Task: estimate the GGA-PBEsol result for KSrZrNbO6 (No. 129) ((001) plane strained biaxially by +0.75%) (remark: doubtful).
Answer: hole effective mass (harmonic mean over directions) 1.593 m_0

Task: estimate the PET-OMAD-S (machine-learned potential) result for Ge4S3Te (No. 166).
Answer: cell volume per atom 21 Å³ per atom

Q: What does GGA-PBE give for a two-dimensional crystal of CoPd5Cl2?
A: The D(E) averaged from about 0.2 eV below to about 0.2 eV above E_F is 1.185 states/eV per atom, the spin polarization P close to the Fermi level is -58.29 % and the largest on-site spin moment is 2.326 μB.

Task: estimate the rev-vdW-DF2 result for W2SSe3 (No. 156).
Answer: calculated density 8.850 g/cc, ⟨d_NN⟩ 2.504 Å, unit cell dimension a 3.268 Å and cell parameter along the c axis 25.83 Å

Task: estimate the DFT-LDA result for Li2TaNbO6 (R-3) (+2.4% uniaxial strain along [0001]).
Answer: average transverse strain -0.762 %

Q: What does GGA-PBE give for Mg10GeBi (No. 5) ((001) plane strained biaxially by +0.8%)?
A: The unit cell dimension a is 11.08 Å, the lattice parameter b is 5.532 Å, the cell parameter along the c axis is 9.523 Å, the calculated density is 3.146 g/cc, the ⟨d_NN⟩ is 3.082 Å and the shortest bond length from Bi to its first coordination sphere is 3.211 Å.

Q: What does GGA-PBEsol give for Ru4PdNi3Si4 (Pm)?
A: The ΔH_f is -0.5 eV per atom.

Q: What does GGA-PBEsol give for L10 NiAu (nonmagnetic calculation)?
A: The theoretical band gap is 0.0 eV.

Q: What does optB88-vdW give for SnCdO2 (No. 99) (using the SnZnO2 cell parameters)?
A: The elastic stiffness constant C11 is 37.76 GPa, the elastic stiffness constant C12 is 77.03 GPa, the elastic stiffness constant C13 is 10.61 GPa, the elastic stiffness constant C33 is 22.69 GPa and the elastic stiffness constant C44 is -29.88 GPa.

Task: estimate the PET-MAD-S 1.6 (machine-learned potential) result for Ba3SnNb2O9 (No. 164).
Answer: cell volume per atom 15 Å³ per atom

Q: What does GGA-PBEsol give for ScIn2Al2N5 (No. 160)?
A: The cell volume per atom is 13 Å³ per atom.

Q: What does vdW-DF-C09 give for In2GaAlO6 (No. 187)?
A: The conduction-band effective mass is 0.21 m_0.

Task: estimate the GGA-PBE result for InGa3As4 (Cm).
Answer: unit cell dimension a 15.40 Å, lattice parameter b 4.139 Å, cell parameter along the c axis 7.173 Å, calculated density 5.114 g/cc, ⟨d_NN⟩ 2.517 Å and ∠(a, c) of the conventional cell 117.6 deg

Q: What does r²SCAN give for ScAlN2 (No. 123)?
A: The theoretical minimum direct band gap is 1.130 eV.

Task: estimate the MACE-MPA-0 (machine-learned potential) result for VB2 (No. 194).
Answer: cell volume per atom 8 Å³ per atom
When VB2 (P6/mmm) is measured, the volume is 7.82 Å³/atom (diffraction).

Q: What does MACE-MPA-0+D3(BJ) (machine-learned potential) give for Y2GeSiO7 (No. 8) (using the La2GeSiO7 cell parameters)?
A: The Voigt–Reuss–Hill shear modulus is 48.05 GPa and the Hill Young's modulus E_H is 121.2 GPa.

Task: estimate the EAM (force field) result for MoCo8Ni (No. 156) (remark: without LO-TO splitting).
Answer: top zone-centre optical mode 314 cm-1

Q: What does mBJ give for In2TeSe (No. 160)?
A: The hole effective mass (harmonic mean over directions) is 0.225 m_0.

Task: estimate the GGA-PBEsol result for HfW2N3 (No. 139) (remark: doubtful).
Answer: D(E) averaged from about 0.2 eV below to about 0.2 eV above E_F 0.507 states/eV per atom

Task: estimate the GGA-PBEsol result for β-Ag3VO4.
Answer: hole effective mass (harmonic mean over directions) 1.414 m_0

Q: What does GGA-PBEsol give for TiMoIr3Co3 (No. 115)?
A: The cell volume per atom is 13 Å³ per atom.

Task: estimate the GGA-PBEsol result for NbN (No. 225).
Answer: D(E) averaged from about 0.2 eV below to about 0.2 eV above E_F 0.434 states/eV per atom, ⟨v_F⟩ 8.978 10⁵ m/s, Voigt–Reuss–Hill shear modulus 135.8 GPa, Hill Young's modulus E_H 359.1 GPa, elastic stiffness constant C11 713.4 GPa and elastic stiffness constant C12 146.3 GPa
Experimentally, NbN (Fm-3m) has a shear modulus of 165 GPa (Voigt average of elastic constants measured by neutron scattering), a Young's modulus of 400 GPa (sound velocity), a C11 of 608 GPa (295 K, neutron scattering) and a C12 of 134 GPa (295 K, neutron scattering).

Task: estimate the PBE+U result for KCoSn3O8 (Cm).
Answer: net magnetization 0.0 Bohr magnetons per atom

Q: What does GW (G0W0 from LDA) give for Cs3Bi (No. 225) (at a pressure of 2 GPa)?
A: The theoretical band gap is 1.5 eV.
Experiment gives Cs3Bi (phase not stated) at ambient pressure a band gap of 0.5 eV.